## tetragonal LaFeRhGe2 in I-4m2
r2SCAN results
maximum local magnetic moment: 2.90 μ_B
μ_0M_s: 0.00 T
magnitude of the spin polarisation of the Fermi-level density of states: 0.00 %
energy advantage of parallel spin alignment over the best alternative arrangement: -141 meV per magnetic atom

## orthorhombic La2CoO4
r2SCAN results
maximum local magnetic moment: 2.38 μ_B
μ_0M_s: 0.00 T
energy advantage of parallel spin alignment over the best alternative arrangement: -101 meV per magnetic atom
observed: ordered moment 2.9 μB (for Co)

## orthorhombic ErFeAl in Amm2
r2SCAN results
remark: 4f moments left out
maximum local magnetic moment: 2.77 μ_B
μ_0M_s: 0.15 T
magnitude of the spin polarisation of the Fermi-level density of states: 10 %
energy advantage of parallel spin alignment over the best alternative arrangement: -10 meV per magnetic atom
observed: ErFeAl (MgZn2 type, P63/mmc): saturation moment per atom 2.11 μB

## Hf3Co2In3 in P-62m
r2SCAN results
maximum local magnetic moment: 1.21 μ_B
μ_0M_s: 0.00 T
magnitude of the spin polarisation of the Fermi-level density of states: 0.00 %
energy advantage of parallel spin alignment over the best alternative arrangement: -78 meV per magnetic atom

## orthorhombic Mn3(BO3)2 in Pnnm
r2SCAN+U results
remark: the magnetic order is undecided
maximum local magnetic moment: 4.25 μ_B
μ_0M_s: 0.00 T
energy advantage of parallel spin alignment over the best alternative arrangement: -21 meV per magnetic atom

## hexagonal Zr4AlN2 in P6_3/mmc
r2SCAN results
remark: the magnetic order is undecided
maximum local magnetic moment: 0.11 μ_B
magnitude of the spin polarisation of the Fermi-level density of states: 2 %
energy advantage of parallel spin alignment over the best alternative arrangement: 3 meV per magnetic atom

## cubic Co in Im-3m
r2SCAN results
maximum local magnetic moment: 2.03 μ_B
μ_0M_s: 2.04 T
magnitude of the spin polarisation of the Fermi-level density of states: 72 %
energy advantage of parallel spin alignment over the best alternative arrangement: 324 meV per magnetic atom
observed: Co (Im-3m): ordered moment 1.7 μB (film, for Co); Co (bcc, Im-3m): saturation magnetisation 0.901 T (1.1 nm film on GaAs(001))

## monoclinic Ca2MnTaO6 in P2_1/m
r2SCAN results
maximum local magnetic moment: 3.30 μ_B
μ_0M_s: 0.00 T
energy advantage of parallel spin alignment over the best alternative arrangement: -5 meV per magnetic atom